First-principles data

r2SCAN+D4 predicts that rhombohedral Sb2Te3 [R-3m] has a shear modulus G of 19 GPa and a Young modulus of 46 GPa. Experimentally, it has a shear modulus of 18 GPa (polycrystal, 300 K, resonant ultrasound) and a Young's modulus of 45 GPa (polycrystal, 300 K, resonant ultrasound).
r2SCAN+rVV10 predicts that C3S2 [Cmce] has a ΔE$_f$ of 0.7 eV per atom.
r²SCAN gives TaPt$_6$Zn [Fm-3m] a cell volume per atom of 15 Å^3/atom.
r²SCAN gives Mg$_2$As$_2$O$_7$·2H$_2$O [P2$_1$/c] a calculated E$_g$ of 4.6 eV.
r²SCAN gives Pr$_{17}$Dy$_6$InO$_{36}$ [P1] a ΔE$_f$ of -3.6 eV per atom.
r2SCAN+rVV10 predicts that NiSn$_{24}$Ge$_7$Te$_{32}$ [R3m] has a cell volume per atom of 31 Å^3/atom.
r2SCAN+U predicts that CdZn7Ni8O16 [R-3m] has a net magnetization of 0.0 Bohr magnetons per atom.
an optimally tuned hybrid (PBE-based, with a spin-orbit correction) predicts that Cu$_2$InBS$_4$ [I-42m] has a calculated difference between the minimum direct gap and the fundamental gap with the optimally tuned hybrid functional of 0.00 eV.
r²SCAN predicts that Ti$_5$Pt [Cmmm] has a shear modulus G of 46 GPa and a Young modulus of 124 GPa.
r2SCANh gives YBi$_7$Cd$_{16}$Sb$_8$O$_{48}$ [R3] a calculated SOC-corrected band gap of 3.14 eV, a crystal density of 7.77 g/cc and a formation energy ΔE$_{cp}$ relative to the most competing phases of 30 meV/atom.
r²SCAN gives Ca3CdO4 [Cmmm] a crystal density of 4.55 g/cc, a formation energy ΔE$_{cp}$ relative to the most competing phases of 1 meV/atom and an E$_{coh}$ of 5.07 eV per atom.
r2SCAN+rVV10 gives a (110) slab of Au$_2$GeTe$_2$S [Cmc2$_1$] a surface energy σ of 0.3 J/m².
the study of doping limits (r2SCAN, against HSE06's band edges) gives Y$_2$MgSe$_4$ [Fd-3m] an n-type Fermi-level limit below E$_C$ of -0.74 eV, a p-type doping limit relative to the valence band maximum of 0.37 eV and a min(n-type doping limit below CBM, p-type doping limit above VBM) of -0.74 eV.
r2SCAN+rVV10 predicts that a (30-1) slab of Y$_3$BiS$_6$ [P2$_1$/m] has a surface energy σ of 0.7 J/m².
HSE predicts that orthorhombic ZnSiN$_2$ has a calculated E$_g$ (direct) of 5.21 eV.
r²SCAN gives Sr3PbI8 [P-1] a compression modulus of 19 GPa.